{"formula": "NaHS", "sg": "P21/m", "case": "(001) surface, 11.6 Å film", "xc": "r2SCAN+D4", "computed band gap [eV]": 3.98}
{"formula": "zirconium dioxide", "sg": "P4₂/nmc, #137", "case": "(100)-oriented surface, 3.6 Å film", "experiment": "bulk ZrO2 (tetragonal, P42/nmc): band gap 5.8 eV", "xc": "hybrid DFT (HSE06)", "computed band gap [eV]": 5.12}
{"formula": "antimony(III) telluride", "sg": "R3̄m, #166", "case": "two-dimensional crystal, 2 layers", "experiment": "bulk Sb2Te3 (rhombohedral, R-3m): band gap 0.3 eV", "xc": "hybrid DFT (HSE06)", "computed band gap [eV]": 0.59}
{"formula": "cesium hydrogen difluoride", "case": "(100) slab, about 9 Å thick (on the ordered crystal's own axes), with Br for the outermost F", "xc": "hybrid DFT (HSE06)", "computed band gap [eV]": 5.29}
{"formula": "WGe", "sg": "P213", "xc": "DFT (PBE)", "computed band gap [eV]": 0.00}
{"formula": "ordered Zn₀.₂₅Cd₀.₇₅SeO₃", "sg": "P1̄, #2", "xc": "hybrid DFT (HSE06)", "computed band gap [eV]": 4.78}
{"formula": "WSSe", "sg": "R3m, #160", "case": "two-dimensional crystal, 2 layers", "experiment": "WSSe (R3m): optical gap 1.84 eV (film, 1 layer, photoluminescence band centre)", "xc": "SCAN", "computed band gap [eV]": 1.14}
{"formula": "Ge₃C", "sg": "P6₃mc, #186", "case": "(101̄0)-oriented surface, 12.5 Å film", "xc": "r2SCAN+rVV10", "computed band gap [eV]": 0.00}
{"formula": "NaKTe", "sg": "F4̄3m, #216", "xc": "GW (G0W0@PBE)", "computed band gap [eV]": 3.30}
{"formula": "calcium monosilicide", "case": "(100) slab, about 11 Å thick, with Sr for the outermost Ca", "xc": "DFT (PBEsol)", "computed band gap [eV]": 0.00}
{"formula": "AgAu₃Pd₂", "sg": "C2/m, #12", "case": "(100)-oriented surface, 6.9 Å film", "xc": "DFT (LDA)", "computed band gap [eV]": 0.00}
{"formula": "PbHgTe2", "sg": "R3m", "case": "sheet, 1 layer", "xc": "HSE06@PBE", "computed band gap [eV]": 1.11}
{"formula": "ZrSeTe", "case": "two-dimensional crystal", "xc": "DFT (PBEsol)", "computed band gap [eV]": 0.00}
{"formula": "Sn₂Rb₂O₃", "sg": "R3̄m, #166", "xc": "hybrid DFT (HSE06)", "computed band gap [eV]": 1.90}
{"formula": "ordered CoGe₀.₅Si₀.₅", "sg": "C2/m, #12", "case": "(100)-oriented surface, 17.3 Å film", "xc": "DFT (PBE)", "computed band gap [eV]": 0.00}
{"formula": "ordered PbS₀.₅Se₀.₅", "sg": "P4/mmm, #123", "case": "(110)-oriented surface, 12.2 Å film", "experiment": "bulk PbS0.5Se0.5 (alloy, Fm-3m): band gap 0.33 eV (300 K)", "xc": "DFT (PBE)", "computed band gap [eV]": 1.16}
{"formula": "Ga₂GeTe", "sg": "R3m, #160", "case": "(112̄0)-oriented surface, 8.3 Å film", "xc": "PBE+D3(BJ)", "computed band gap [eV]": 0.56}
{"formula": "strontium zinc tungstate", "sg": "P2₁/c, #14", "xc": "TPSS", "computed band gap [eV]": 2.96}
{"formula": "ordered InGa₀.₅Al₀.₅Se₃", "sg": "Cm, #8", "case": "two-dimensional crystal, 2 layers", "xc": "PBE+D3(BJ)", "computed band gap [eV]": 1.08}
{"formula": "ordered SnS₀.₂₅Se₁.₇₅", "sg": "Pm, #6", "case": "two-dimensional crystal, 2 layers", "xc": "PBE+D3", "computed band gap [eV]": 0.64}
{"formula": "NaCl-type cesium chloride", "case": "(001)-oriented surface, 10.6 Å film", "experiment": "bulk CsCl (Pm-3m): band gap 8.3 eV", "xc": "hybrid DFT (HSE06)", "computed band gap [eV]": 5.75}
{"formula": "ordered Hf₀.₅Ti₀.₅O₂", "sg": "P2/c, #13", "case": "(001)-oriented surface, 5.1 Å film", "experiment": "Hf0.5Ti0.5O2 (orthorhombic, Pbcn): optical gap 3.42 eV (film, as deposited, indirect allowed transition, XPS Hf:Ti 0.48:0.52, optical absorption)", "xc": "HSEsol", "computed band gap [eV]": 4.58}
{"formula": "BiSbTe3", "sg": "R3m", "case": "sheet, 3 layers", "xc": "hybrid DFT (HSE06)", "computed band gap [eV]": 0.56}
{"formula": "δ-gallium(II) selenide", "experiment": "GaSe (P63mc): band gap 3.5 eV (film, 1 layer, 77 K, scanning tunnelling spectroscopy)", "xc": "DFT (LDA)", "computed band gap [eV]": 0.78}
{"formula": "ordered PtGe₀.₅Si₀.₅", "sg": "Pmc2₁, #26", "case": "(010)-oriented surface, 18.2 Å film", "xc": "DFT (PBE)", "computed band gap [eV]": 0.00}
{"formula": "Al₉Nb₂Ta", "sg": "Immm, #71", "case": "(001)-oriented surface, 11.5 Å film", "xc": "DFT (PBEsol)", "computed band gap [eV]": 0.00}
{"formula": "ordered Cs₀.₅Rb₀.₅Cl₀.₅I₀.₅", "sg": "R3m, #160", "case": "(112̄0)-oriented surface, 5.1 Å film", "xc": "hybrid DFT (HSE06)", "computed band gap [eV]": 4.66}
{"formula": "InAlSbBi", "sg": "R3m", "xc": "PBE+D3(BJ)", "computed band gap [eV]": 0.00}
{"formula": "HfZrSnSe6", "sg": "P312", "case": "sheet, 3 layers", "xc": "optB88-vdW", "computed band gap [eV]": 0.00}
{"formula": "tungstenite (tungsten disulphide)", "sg": "P6₃/mmc, #194", "case": "two-dimensional crystal, 1 layer", "experiment": "WS2 (P63/mmc): band gap 2.19 eV (film, 2 layers, UPS and inverse photoemission)", "xc": "HSE06@PBE", "computed band gap [eV]": 2.35}
{"formula": "In₄CuMn", "sg": "I422, #97", "xc": "DFT (PBE)", "remark": "not the ground state", "computed band gap [eV]": 0.00}
{"formula": "Bi₂K", "sg": "I4₁/amd, #141", "experiment": "Bi2K (Fd-3m): band gap 0 eV (a metal, no gap)", "xc": "DFT (PBE)", "computed band gap [eV]": 0.00}